First-principles data

Compound & Space group & Functional & Remark & Total magnetic moment per atom [μ_B/atom] & experiment \\
\hline
Br$_6$RbW & C2/c, no. 15 & r2SCAN+U+rVV10 & the magnetic order is undecided & 0.12 & - \\
Cl$_6$FFeLi$_4$ & F$\bar{4}$3m, no. 216 & r2SCAN+U & - & 0.00 & - \\
BaMnPSb & P4/nmm, no. 129 & r2SCAN & - & 0.00 & - \\
B4O5F2 & Pna21 & r2SCAN & - & 0.00 & - \\
Cs2Au3S2I & R-3m & PBE & - & 0.00 & - \\
ferrous chloride (FeCl$_2$) & P$\bar{6}$m2, no. 187 & r2SCAN+rVV10 & - & 0.00 & FeCl2 (R-3m): saturation moment per atom = 1.467 μB (single crystal, in a saturating field, 4.2 K, saturation magnetisation above the metamagnetic transition) \\
CuN$_2$P & Pna2$_1$, no. 33 & r2SCANh & - & 0.00 & - \\
tin dioxide (SnO$_2$) & I4/m, no. 87 & r2SCAN+rVV10 & - & 0.00 & - \\